Calculated properties

compound	symmetry	system	experiment	method	remark	result
hexagonal Ta2P3	P-6m2, No. 187	-	-	optPBE-vdW	-	C33 369.6 GPa; C44 91.78 GPa; VRH Poisson's ratio 0.269; speed of sound (longitudinal, polycrystalline) 5.284 km/s; speed of sound (shear waves, polycrystal) 2.969 km/s; elastic Debye temperature θ_D 380.2 K
Al6PAs5	P-4m2	at 1 GPa	-	M06-2X	-	theoretical energy gap 4.0 eV
monoclinic AlInAgMg	Cm, No. 8	using the MgAgInGa cell parameters	-	DFT-PBEsol	-	electrical resistivity at 300 K 8 μΩ cm
monoclinic ordered Mg0.5Zn0.5SiAs2	Pc, No. 7	-	-	DFT-r2SCAN	-	orientationally averaged effective hole mass (harmonic average) 0.279 m0
orthorhombic ordered Mg0.2Cd0.8S0.4Se0.6	Imm2, No. 44	+3% (001) biaxial strain	-	DFT-PBEsol	-	theoretical energy gap 0.9 eV
ZrRuAg2	I4/mmm	-	-	DFT-r2SCAN	-	formation energy per atom -0.1 eV/atom
monoclinic Zn3Mg3S2Se4	Cm, No. 8	-	-	DFT-r2SCAN	-	one-third of the trace of the high-frequency dielectric tensor 4.988; directionally averaged long-wavelength refractive index 2.233
SrHfPd2	P4/mmm	-	-	rVV10	-	formation energy per atom -0.6 eV/atom
trigonal PtSrTeO6	P312, No. 149	(0001) biaxial strain, ε_∥ = -4.5%, ε_⊥ = 0	-	r²SCAN+D3(BJ)	-	ε_s 8
tetragonal BiIn	P4/nmm, No. 129	+2.25% shear, axes [100] and [001]	-	PET-OMat-S (machine-learned potential)	-	lowest Γ-point phonon frequency excluding acoustic modes (imaginary reported as negative) 30.96 cm-1
trigonal ordered Cd0.5Hg0.5Se	P3m1, No. 156	periodic 2/2 multilayer	-	Stillinger-Weber (force field)	-	cell volume per atom 28 Å³/atom
LiGaSSe	I212121	-1% biaxial strain in the (010) plane	-	DFT-HSE06	-	theoretical E_g^dir 3.693 eV; strain-induced change in total energy 0.927 meV per atom; average in-plane stress (tensile positive) -0.694 GPa
monoclinic C2H2O4	P21/c, No. 14	-	volume = 9.70 Å³/atom (228 K, diffraction)	r²SCAN+D3(BJ)	doubtful	cell volume per atom 9 Å³/atom
Sn3S2Se4	P-3m1	+4.5% biaxial strain in the (0001) plane, other dimensions held	-	PET-OMAD-S+D3(BJ) (machine-learned potential)	doubtful: it relaxed to a cell whose proportions differ from the given one's by over 8%	strain-induced change in total energy 39.60 meV per atom; average in-plane stress (tensile positive) 5.630 GPa
Zn6S5Te	Cm	+1% uniaxial strain along [010]	-	DFT-HSE06	-	theoretical energy gap 1.9 eV
orthorhombic ordered YSc0.5In0.5N2	Pmmm, No. 47	at a pressure of 5 GPa	-	DFT-HSE06	-	theoretical E_g^dir 1.770 eV
monoclinic MoNbTaSi6	P2, No. 3	-	-	BEEF-vdW	-	formation energy per atom -0.5 eV/atom
trigonal GaLiSe2	P3m1, No. 156	-	-	MS-PBEl	-	orientationally averaged effective hole mass (harmonic average) 0.622 m0
rhombohedral Ra2AsI	R-3m, No. 166	-3% [11-20] uniaxial strain, lateral dimensions fixed	-	DFT-r2SCAN	-	lowest Γ-point phonon frequency excluding acoustic modes (imaginary reported as negative) 49.84 cm-1; one-third of the trace of the high-frequency dielectric tensor 5.399; directionally averaged long-wavelength refractive index 2.324
orthorhombic Ni3Co3Nb2	C222, No. 21	-	-	DFT-PBEsol	-	mixing energy relative to NbCo3 and NbNi3 in the I4/mmm structure 17.51 meV per atom; VRH Poisson's ratio 0.308; speed of sound (longitudinal, polycrystalline) 6.308 km/s; speed of sound (shear waves, polycrystal) 3.324 km/s; elastic Debye temperature θ_D 485.6 K
PtTe5	P2/m	+2.25% shear strain between [010] and [100]	-	HSEsol	-	theoretical energy gap 0.0 eV
monoclinic PtTiZr2Si4	Pm, No. 6	-	-	DFT-HSE06	-	theoretical energy gap 0.0 eV
Nb3Ru6In2Ga	Immm	-	-	DFT-PBEsol	-	theoretical energy gap 0.0 eV
cubic SnZnCo2	Fm-3m, No. 225	-	-	DFT-r2SCAN	-	near-Fermi-level density of states (DOS, window half-width ≈ 0.2 eV) 0.512 states/eV per atom; average v_F 5.594 10⁵ m/s; spin polarization near E_F -1.45 %; maximum local spin moment 0.734 Bohr magnetons
hexagonal diamond Si	P63/mmc, No. 194	-	-	DFT-r2SCAN	-	lowest Γ-point phonon frequency excluding acoustic modes (imaginary reported as negative) 109.0 cm-1
Mg2HgZn5Se8	P3m1	on the lattice of Mg2HgZn5S8	-	DFT-HSE06	-	theoretical energy gap 1.9 eV
Cu5Ga	Cmmm	-	-	SevenNet-0 (machine-learned potential)	-	cell volume per atom 12 Å³/atom
hexagonal La2Se2HF	P-6m2, No. 187	-	-	RPA@r²SCAN	-	formation energy per atom -2.4 eV/atom
monoclinic Bi2BaS2O4	C2, No. 5	-	-	DFT-r2SCAN	-	cell volume per atom 20 Å³/atom
rhombohedral HfTaCN	R3m, No. 160	-	-	DFT-r2SCAN	-	formation energy per atom -1.3 eV/atom
tetragonal PdMo2Hf3	P4/mmm, No. 123	-	-	DFT-r2SCAN	-	phonon-induced electrical resistivity parallel to the basal plane at 300 K 24.64 μΩ cm; c-axis ρ_e-ph at 300 K 44.51 μΩ cm; electron-phonon coupling constant λ 0.685; electronic mean free path ℓ at 300 K 3.784 nm
tetragonal V2Nb	I41/amd, No. 141	-	-	DFT-HSE06	-	cell volume per atom 15 Å³/atom